First-principles data

TASK predicts that Li2Ta2SeTe3 [P3m1] (at 2 GPa) has a computed bandgap of 0.94 eV.
DFT (PBEsol) predicts that NiPt5 [P4/mmm, #123] (spins alternating (100) planes) has a cell volume per atom of 14.2 Å3/atom.
DFT (r2SCAN) gives platinum monosilicide [P63/mmc, #194] a cell volume per atom of 15.8 Å3/atom. Experimentally, PtSi (Pnma) has a volume of 14.79 Å³/atom (diffraction).
LDA+U gives 1:2 ordered perovskite barium nickel niobate a maximum local spin moment of 1.713 μ_B. Experiment gives it an ordered moment of 1.81 μB (for Ni, 2 K, neutron powder diffraction).
PET-MAD-S 1.6 (machine-learned potential) gives TiMg2SiN4 [Pmn21, #31] (+1.5% biaxial strain in the (001) plane) a strain-induced change in total energy of 4.251 meV/atom and a mean in-plane stress (negative in compression) of 3.865 GPa.
EV93 predicts that Ag2SbAlSe4 [Ama2, #40] (remark: doubtful: the gap is so narrow that the bands may be inverted) has a hole conductivity effective mass (directional harmonic mean) of 0.517 m_0.
DFT (r2SCAN) predicts that MnLiPO [Pmma, #51] has a maximum local spin moment of 2.955 μ_B.
hybrid DFT (HSE06) predicts that Nb5C4N [R-3m, #166] (at 5 GPa) has a computed bandgap of 0.00 eV.
DFT (r2SCAN) predicts that VFeSc2O6 [R3, #146] (-2.4% biaxial strain in the (0001) plane) has a lattice constant a of 5.071 Å and a mean nearest-neighbour distance of 1.962 Å.
MACE-MPA-0 (machine-learned potential) predicts that TiTa2Sr3O9 [P-3m1, #164] has a C44 of 97.36 GPa, a νH of 0.294, a longitudinal acoustic velocity (polycrystalline average) of 6.386 km s⁻¹, an isotropic aggregate VS of 3.451 km s⁻¹ and a Debye characteristic temperature from elastic data of 486.6 K.
vdW-DF-cx predicts that Ir2TiSc [P4/mmm, #123] (on the lattice of ScTiNi2) has a computed bandgap of 0.00 eV.
DFT (r2SCAN) predicts that CsO2Cl [Cmcm, #63] (+3% biaxial strain in the (100) plane) has a cell volume per atom of 23.6 Å3/atom.